Simulation summary

Bi2O2Se (I4/mmm)
functional: revPBE+D3
remark: of the electrons alone, at long wavelengths
index of refraction (n): 3.53
n_max − n_min: 0.498

SmScO3 (Pnma)
functional: PBE+D3
remark: of the electrons alone, at long wavelengths
index of refraction (n): 2.20
n_max − n_min: 0.0626
lab value: SmScO3 (Pnma): refractive index 2.07 (film, ellipsometry at 400 nm)

spinel ZnGa2O4, geometry optimized with r2SCAN
functional: r²SCAN with independent particles and HSE06's gap, at long wavelengths
index of refraction (n): 1.88
n_max − n_min: 0.000
lab value: refractive index 1.936 (spinel, single crystal, at 800 nm, ellipsometry)

La2MgTiO6 (P21/c), on the r2SCAN+rVV10 structure
functional: r2SCAN meta-GGA
remark: of the electrons alone, at long wavelengths
index of refraction (n): 2.20
n_max − n_min: 0.0323

cubic BaF2 (Fm-3m), geometry optimized with r2SCAN
functional: r²SCAN with independent particles and r²SCAN's gap, at 589 nm
index of refraction (n): 1.55
n_max − n_min: 0.000
lab value: refractive index 1.42 (at 10000 nm)

kotoite (Mg3(BO3)2)
functional: HSE06+D3
remark: of the electrons alone, at long wavelengths
index of refraction (n): 1.65
n_max − n_min: 0.0206
lab value: refractive index 1.6527 (at 589 nm, least principal value, 298 K)

triphylite (LiFePO4), using r2SCAN+D4 cell and atomic positions
functional: HSE06 hybrid DFT
remark: on the structure from r²SCAN+D4, of the electrons alone, at long wavelengths
index of refraction (n): 1.71
n_max − n_min: 0.0122
lab value: refractive index 1.7 (triphylite, at 589 nm, greatest principal value), size of the birefringence 0.008 (triphylite)

AlSb (F-43m)
functional: r2SCAN meta-GGA
remark: of the electrons alone, at long wavelengths
index of refraction (n): 3.20
n_max − n_min: 0.000
lab value: refractive index 3.18

rock-salt KCl (Fm-3m)
functional: B3LYP
remark: of the electrons alone, at long wavelengths
index of refraction (n): 1.48
n_max − n_min: 0.000
lab value: refractive index 1.49 (at 1064 nm)

Mg4Nb2O9 (P-3c1), on the r2SCAN+D4 structure
functional: r2SCAN meta-GGA
remark: of the electrons alone, at long wavelengths
index of refraction (n): 1.95
n_max − n_min: 0.0202

scheelite-type PbMoO4
functional: BLYP
remark: of the electrons alone, at long wavelengths
index of refraction (n): 2.20
n_max − n_min: 0.0874
lab value: refractive index 2.4 (wulfenite, at 589 nm), size of the birefringence 0.12 (wulfenite, single crystal, at 589 nm)

B1 SrS
functional: revPBE+D3
remark: of the electrons alone, at long wavelengths
index of refraction (n): 2.15
n_max − n_min: 0.000
lab value: refractive index 2.107 (at 589 nm, 298 K)

zinc-blende CuBr, geometry optimized with r2SCAN
functional: r²SCAN with independent particles and r²SCAN's gap
remark: at long wavelengths
index of refraction (n): 2.30
n_max − n_min: 0.000
lab value: refractive index 2.12 (cubic)

lawrencite (FeCl2) (R-3m)
functional: HSE06+D3
remark: D3 may have made this false; of the electrons alone, at long wavelengths
index of refraction (n): 1.85
n_max − n_min: 0.183
lab value: refractive index 1.57 (lawrencite, at 589 nm)

Sr2CuO2Br2 (I4/mmm)
functional: PBEsol+U
remark: of the electrons alone, at long wavelengths, on the crystal relaxed again in that, with a U of 7 eV on Cu
index of refraction (n): 2.31
n_max − n_min: 0.421

B1 LiH
functional: HSE06 hybrid DFT
remark: of the electrons alone, at long wavelengths
index of refraction (n): 2.00
n_max − n_min: 0.000
lab value: refractive index 1.9 (prism indices at 436-589 nm extrapolated to infinite wavelength)

tetragonal PbWO4
functional: PBE0
remark: of the electrons alone, at long wavelengths
index of refraction (n): 2.06
n_max − n_min: 0.0513
lab value: refractive index 2.3 (single crystal), size of the birefringence 0.08 (stolzite, at 589 nm)

CsCl-type TlBr
functional: DFT (PBEsol)
remark: of the electrons alone, at long wavelengths
index of refraction (n): 2.58
n_max − n_min: 0.000
lab value: refractive index 2.339 (cubic, at 10000 nm)

chalcopyrite ZnSnP2 (I-42d), on the r2SCAN structure
functional: r²SCAN with independent particles and HSE06's gap
remark: at long wavelengths
index of refraction (n): 3.14
n_max − n_min: 0.0218

2H-SnS2 (P-3m1)
functional: revPBE+D3
remark: of the electrons alone, at long wavelengths
index of refraction (n): 2.94
n_max − n_min: 0.220
lab value: refractive index 2.85 (at 589 nm, middle principal value), size of the birefringence 0.69 (CdI2 type, single crystal, at 690 nm)

Y3Fe5O12 (Ia-3d)
functional: DFT (PBE)
remark: of the electrons alone, at long wavelengths
index of refraction (n): 3.06
n_max − n_min: 0.000
lab value: refractive index 2.22 (single crystal, at 1153 nm)

beryllonite (NaBePO4) (P21/c)
functional: B3LYP
remark: of the electrons alone, at long wavelengths
index of refraction (n): 1.54
n_max − n_min: 0.00930
lab value: refractive index 1.56 (beryllonite, single crystal, at 589 nm, single value for birefringent crystal), size of the birefringence 0.009 (beryllonite, single crystal, at 589 nm)

manganocolumbite (MnNb2O6)
functional: RPBE
remark: of the electrons alone, at long wavelengths
index of refraction (n): 2.49
n_max − n_min: 0.155

chalcopyrite ZnSiAs2 (I-42d)
functional: PBE0
remark: of the electrons alone, at long wavelengths
index of refraction (n): 3.17
n_max − n_min: 0.0207
lab value: refractive index 3.1 (experimental value quoted from a compilation)

zinc-blende BP (F-43m)
functional: DFT (PBEsol)
remark: of the electrons alone, at long wavelengths
index of refraction (n): 3.05
n_max − n_min: 0.000
lab value: refractive index 3.3 (at 496 nm, 298 K, Brewster angle)

chalcopyrite CdSiAs2
functional: r2SCAN meta-GGA
remark: of the electrons alone, at long wavelengths
index of refraction (n): 3.37
n_max − n_min: 0.00697

HgSb4S8 (C2/c)
functional: revPBE+D3
remark: of the electrons alone, at long wavelengths
index of refraction (n): 3.69
n_max − n_min: 0.538

La2Ti2O7 (P21)
functional: DFT (PBEsol)
remark: of the electrons alone, at long wavelengths
index of refraction (n): 2.39
n_max − n_min: 0.125

Na2SO4-V
functional: r²SCAN+D3
remark: of the electrons alone, at long wavelengths
index of refraction (n): 1.49
n_max − n_min: 0.0147
lab value: refractive index 1.464 (at 589 nm, single value), size of the birefringence 0.015 (thenardite, single crystal, at 589 nm)

MgTe2O5 (Pbcn)
functional: B3LYP
remark: of the electrons alone, at long wavelengths
index of refraction (n): 1.95
n_max − n_min: 0.0961

rock-salt MgS
functional: PBE0
remark: of the electrons alone, at long wavelengths
index of refraction (n): 2.21
n_max − n_min: 0.000
lab value: refractive index 2.268 (at 589 nm, 298 K)

rock-salt AgBr (Fm-3m)
functional: HSEsol
remark: of the electrons alone, at long wavelengths
index of refraction (n): 2.27
n_max − n_min: 0.000
lab value: refractive index 2.25 (bromyrite, at 589 nm, cubic)